First-principles data

We ran PBEsol on monoclinic NbTe2 and found that its unit cell dimension a is 14.45 angstrom, its b-axis length is 3.594 angstrom, its cell parameter along the c axis is 9.239 angstrom, its calculated density is 7.686 g/cc, its average nearest-neighbor distance is 2.727 angstrom and its conventional unit-cell parameter β is 109.9 degrees. Experimentally, NbTe2 (C2/m) has a = 19.321, b = 3.634, c = 9.308 Å (295 K, powder XRD, on the paper's own axes) and a density of 7.62 g/cm³.

We ran PBEsol on a Cl substitutional on Se (Cl_{Se}) (next to 6 Pb) in tin lead selenide (SnPb3Se4) in Pm-3m, #221 (6.25% Cl doping) and found that its unit cell dimension a is 6.074 angstrom, its average nearest-neighbor distance at the 6-coordinate dopant site is 3.112 angstrom and its change in average atomic volume is 0.294 %.

We ran PBE on Ta substituting for Ti in Pb3ZrTi2O9 in Cmm2 (1 in 4) and found that its unit cell dimension a is 5.684 angstrom, its b-axis length is 17.06 angstrom, its cell parameter along the c axis is 4.345 angstrom, its average nearest-neighbor distance at the doped site is 1.862 angstrom and its change in average atomic volume is -1.852 %.

We ran r²SCAN on C substituting for N (site 6 of 6) in In2AlN3 in P3m1 (1 in 18) and found that its unit cell dimension a is 3.410 angstrom, its cell parameter along the c axis is 16.55 angstrom, its average nearest-neighbor distance at the 4-coordinate dopant site is 2.092 angstrom and its change in average atomic volume is 0.308 %.

When an In substitutional on Si (In_{Si}) (next to 3 C) in GeSi5C5Sn in Cm, #8 (1 out of 15) is calculated with PBEsol, the unit cell dimension a is 5.726 angstrom, the b-axis length is 9.968 angstrom, the cell parameter along the c axis is 5.798 angstrom, the average nearest-neighbor distance at the 3-coordinate dopant site is 2.162 angstrom and the change in average atomic volume is 2.143 %.

We ran PBEsol on a Sb substitutional on Ti (Sb_{Ti}) in potassium lanthanum titanium oxide (KLaTi2O6) in P4/mmm, #123 (25% Sb doping) and found that its unit cell dimension a is 3.930 angstrom, its cell parameter along the c axis is 7.880 angstrom, its average nearest-neighbor distance at the 6-coordinate dopant site is 1.989 angstrom and its change in average atomic volume is 3.254 %.

When Cl substituting for O (next to 1 Ti) in tetragonal PbTiO3 in P4mm (16.7% Cl) is calculated with PBEsol, the unit cell dimension a is 3.950 angstrom, the cell parameter along the c axis is 4.504 angstrom, the average nearest-neighbor distance at the doped site is 2.406 angstrom and the change in average atomic volume is 11.66 %.

When a Si substitutional on Ga (Si_{Ga}) (site 2 of 2) in gallium aluminum arsenide (GaAlAs2) in P1, #1 (1 out of 8) is calculated with r²SCAN, the unit cell dimension a is 4.033 angstrom, the b-axis length is 6.920 angstrom, the cell parameter along the c axis is 6.929 angstrom, the average nearest-neighbor distance at the 4-coordinate dopant site is 2.400 angstrom and the change in average atomic volume is -0.030 %.